Simulation summary

## Sr4Au3Sb [I4/mmm]
HSE12s+SOC results
density of states within about 0.2 eV of the Fermi level: 0.433 states/eV per atom

## YTaO4 (yttrium tantalate) [Cmc2_1, #36]
HSE06 results
computed smallest direct gap: 5.303 eV
expt.: YTaO4 (C2/c): optical gap = 5.0 eV (single crystal, absorption edge from Tauc plots of polarized transmittance)